Crystal	Symmetry	System	Functional	Remark	Result	experiment
trigonal In3Ga3P4As2	P3m1, #156	-	PET-MAD-S 1.6+D3(BJ) (machine-learned potential)	without LO-TO splitting	maximum zone-center phonon frequency (no LO-TO splitting) 377 cm-1	-
orthorhombic RbHS	Cmcm, #63	at a pressure of 3 GPa	M06-SX	-	calculated E_g 4.60 eV	-
CuSiO3	Pmma	-	r2SCAN+D3(BJ)	not the ground state; doubtful	lowest optical phonon frequency at Γ (imaginary shown as negative) 44.97 cm-1	-
SiC	P-6m2	+0.5% uniaxial strain along [11-20]	HSE06	-	calculated min. direct gap 2.787 eV	unstrained SiC (3C, F-43m): smallest direct gap = 5.8 eV (X5v-X1c critical point transition, assigned with band calculation, reflectivity)
LaTiC	Pmmn	-	PET-OMat-S (machine-learned potential)	-	lowest optical phonon frequency at Γ (imaginary shown as negative) 86.15 cm-1	-
tetragonal IrPt3	P4/mmm, #123	-	r2SCAN	doubtful	mean carrier speed at the Fermi energy 3.437 10⁵ m/s	-
cubic LaFeF6	Fm-3m, #225	(110) in-plane biaxial strain of -1.6%	HSE06	-	V/N 19.1 Å3/atom	-
cubic HfZr3C	Pm-3m, #221	-	LDA	-	density of states within about 0.2 eV of the Fermi energy 1.163 states/eV per atom	-
cubic IrSn2	Fm-3m, #225	-	LDA	-	V/N 21.1 Å3/atom	volume = 21.22 Å³/atom (diffraction)
trigonal GeBr2	P-3m1, #164	-	r2SCAN+rVV10	-	a-axis lattice constant 3.989 Å; length of lattice vector c 6.326 Å; density ρ 4.428 g/cm3; mean distance to the closest neighbouring atom 2.812 Å; average distance between Br and its 3 nearest neighbours 2.812 Å	-
tetragonal ordered CdSe0.5Te0.5	I-42d, #122	-	HSE06	-	lowest optical phonon frequency at Γ (imaginary shown as negative) 41.79 cm-1	-
hexagonal RbAlPH	P63mc, #186	(0001) in-plane biaxial strain of -3%	r2SCAN	without LO-TO splitting	maximum zone-center phonon frequency (no LO-TO splitting) 1716 cm-1	-